Computed values

MACE-MPA-0 (machine-learned potential) predicts that Na4BiSb3Se8 in R-3m has a modulus of rigidity (Hill average) of 18.71 GPa, an E_Hill of 47.57 GPa, a highest phonon frequency at q = 0 for the cell used in the calculation of 182.8 cm^-1 and an E_mix (ref. NaBiSe2 and NaSbSe2, both Fd-3m) of -1.463 meV atom⁻¹.

DFT (PBE) gives LuY2Ni3Sb3 in P3m1, no. 156 a modulus of rigidity (Hill average) of 57.57 GPa, an E_Hill of 143.1 GPa, an elastic modulus C11 of 166.9 GPa, an elastic modulus C12 of 52.32 GPa and an elastic modulus C13 of 59.53 GPa.

PET-OMAD-S+D3(BJ) (machine-learned potential) gives In2CTe in R3m, no. 160 a modulus of rigidity (Hill average) of 18.93 GPa, an E_Hill of 51.52 GPa, an elastic modulus C11 of 114.2 GPa, an elastic modulus C12 of 38.90 GPa, an elastic modulus C13 of 31.23 GPa and an elastic modulus C33 of 123.6 GPa.

PBE+D3(BJ) predicts that Mo4S3Se2Te3 in Cm has a modulus of rigidity (Hill average) of 38.26 GPa and an E_Hill of 92.59 GPa.

PET-OMat-S (machine-learned potential) gives NaAgLi2Se2 in P-4m2, no. 115 a modulus of rigidity (Hill average) of 11.56 GPa, an E_Hill of 31.21 GPa and an E_mix (ref. NaLiSe and AgLiSe, both F-43m) of 5.920 meV atom⁻¹.

PET-OMat-S (machine-learned potential) gives SnSi5GeC5 in Cm a modulus of rigidity (Hill average) of 114.8 GPa, an E_Hill of 276.5 GPa, a highest phonon frequency at q = 0 for the cell used in the calculation of 848.7 cm^-1, an E_mix (ref. SnSi5Ge6 and SnSi5C6, both Cm) of 217.6 meV atom⁻¹, a Hill-averaged Poisson ratio of 0.204 and a Vickers hardness predicted by an empirical model of 17.33 GPa.

MACE-MPA-0 (machine-learned potential) gives PtPdSi2 in P2_1/m, no. 11 a modulus of rigidity (Hill average) of 65.69 GPa, an E_Hill of 173.9 GPa, a Hill-averaged Poisson ratio of 0.323, a longitudinal wave velocity of the polycrystalline aggregate of 5.037 km/s, an aggregate shear-wave velocity V_S of 2.574 km/s and a Debye temperature derived from elastic moduli of 348.3 K.

PBE+D3(BJ) predicts that BiSbN2F2 in C2/c, no. 15 has a modulus of rigidity (Hill average) of 37.40 GPa, an E_Hill of 94.51 GPa and a Hill-averaged Poisson ratio of 0.263.

PET-MAD-S 1.6+D3(BJ) (machine-learned potential) gives ordered CdSi0.5Ge0.5As2 in I-4, no. 82 a modulus of rigidity (Hill average) of 31.39 GPa, an E_Hill of 81.07 GPa, a highest phonon frequency at q = 0 for the cell used in the calculation of 377.2 cm^-1, an E_mix (ref. CdSiAs2 and CdGeAs2, both I-42d) of -1.378 meV atom⁻¹, a Hill-averaged Poisson ratio of 0.291 and a longitudinal wave velocity of the polycrystalline aggregate of 4.460 km/s.

MACE-MPA-0 (machine-learned potential) predicts that Cd4HfSnO8 in P2/m, no. 10 has a modulus of rigidity (Hill average) of 43.48 GPa, an E_Hill of 117.5 GPa, a highest phonon frequency at q = 0 for the cell used in the calculation of 617.7 cm^-1 and an E_mix (ref. Cd2SnO4 and Cd2HfO4, both Pbam) of 6.956 meV atom⁻¹.

SevenNet-l3i5 (machine-learned potential) predicts that Ba3Zr2Nb2O12 in R-3m, no. 166 has a modulus of rigidity (Hill average) of 90.65 GPa, an E_Hill of 228.6 GPa, an elastic modulus C11 of 274.2 GPa, an elastic modulus C12 of 96.77 GPa, an elastic modulus C13 of 108.5 GPa and an elastic modulus C33 of 258.9 GPa.

When CrTaO4 (alloy, P42/mnm) is measured, the shear modulus is 107 GPa and the Young's modulus is 268 GPa. DFT (PBE) predicts that CrTaO4 in Cmmm, no. 65 has a modulus of rigidity (Hill average) of 102.1 GPa, an E_Hill of 264.1 GPa, a largest local magnetic moment (spin contribution) of 2.784 Bohr magnetons, a Hill-averaged Poisson ratio of 0.293, a longitudinal wave velocity of the polycrystalline aggregate of 6.864 km/s and an aggregate shear-wave velocity V_S of 3.711 km/s.

DFT (PBEsol) gives cubic CsPbF3 in Pm-3m a modulus of rigidity (Hill average) of 19.06 GPa, an E_Hill of 50.57 GPa, an elastic modulus C11 of 103.2 GPa, an elastic modulus C12 of 21.22 GPa, an elastic modulus C44 of 10.77 GPa and a Hill-averaged Poisson ratio of 0.326.

rev-vdW-DF2 gives SnGeSeTe in Pmn21 a modulus of rigidity (Hill average) of 18.17 GPa, an E_Hill of 44.74 GPa and a Hill-averaged Poisson ratio of 0.231.

SevenNet-0 (machine-learned potential) gives MgGeO3 in C2/m a modulus of rigidity (Hill average) of 63.66 GPa and an E_Hill of 160.9 GPa.

DFT (PBE) predicts that ordered CdTe0.5Se0.5 in P-4m2, no. 115 has a modulus of rigidity (Hill average) of 14.36 GPa, an E_Hill of 38.49 GPa, an E_mix (ref. CdTe and CdSe, both F-43m) of 13.42 meV atom⁻¹, a Hill-averaged Poisson ratio of 0.341, a longitudinal wave velocity of the polycrystalline aggregate of 3.288 km/s and an aggregate shear-wave velocity V_S of 1.617 km/s.